Simulation summary

At the PBEsol level, AlCuTi2 in No. 65 (uniaxially strained by +2.4% along [100]) shows an average volume per atom of 14.9 A^3/atom.

According to rVV10, GaN in No. 194 (at 3 GPa) has an average volume per atom of 14.7 A^3/atom. Experiment gives GaN (P63mc) at ambient pressure a volume of 11.52 Å³/atom (diffraction).

According to PBEsol, Co4NiSi10 in Immm (at 8 GPa) has an average volume per atom of 12.1 A^3/atom.

According to PET-MAD-S 1.6 (machine-learned potential), TiZr2HfN4 in No. 25 (uniaxially strained by -1.5% along [100]) has an average volume per atom of 11.4 A^3/atom.

At the PBEsol level, TaSi4C5 in P3m1 (+0.75% biaxial strain in the (0001) plane) shows an average volume per atom of 11.2 A^3/atom.

At the PBEsol level, SiO2 in No. 198 shows an average volume per atom of 15.4 A^3/atom. When SiO2 (P213) is measured, the volume is 15.29 Å³/atom (diffraction).

At the GFN1-xTB (tight binding) level, SnSi7C8 in No. 156 shows an average volume per atom of 11.5 A^3/atom.

According to SevenNet-l3i5 (machine-learned potential), WTaAg2 in Imm2 (at 3 GPa) has an average volume per atom of 17.2 A^3/atom.

At the LDA level, InPS4 in I-4 (-2% biaxial strain in the (001) plane) shows an average volume per atom of 22.1 A^3/atom. In the lab, unstrained InPS4 (I-4) shows a volume of 23.87 Å³/atom (diffraction).

At the PET-OMat-S (machine-learned potential) level, rock-salt RbCl in No. 225 (at 1.5 GPa) shows an average volume per atom of 34.5 A^3/atom. Measurements on RbCl (Fm-3m) at ambient pressure find a volume of 35.60 Å³/atom (diffraction).

At the PBEsol level, La2PtSi6 in Amm2 (-0.8% biaxial strain in the (001) plane) shows an average volume per atom of 19.8 A^3/atom.

According to MACE-MPA-0 (machine-learned potential), Ga3AsSb2 in No. 44 has an average volume per atom of 27.7 A^3/atom.

According to MACE-MPA-0 (machine-learned potential), PtTe2 in No. 164 (-1.5% (10-10) biaxial strain) has an average volume per atom of 25.6 A^3/atom. In experiments on unstrained PtTe2 (P-3m1), the volume is 24.43 Å³/atom (diffraction).

At the PBEsol level, Co2LiNaO4 in No. 25 (uniaxially strained by -1.6% along [001]) shows an average volume per atom of 9.3 A^3/atom.

According to PBEsol, Cd2Pb3S4Se in No. 160 has an average volume per atom of 24.5 A^3/atom.

At the PBEsol level, Ge7Se6Te in No. 12 (at 1.5 GPa) shows an average volume per atom of 21.5 A^3/atom.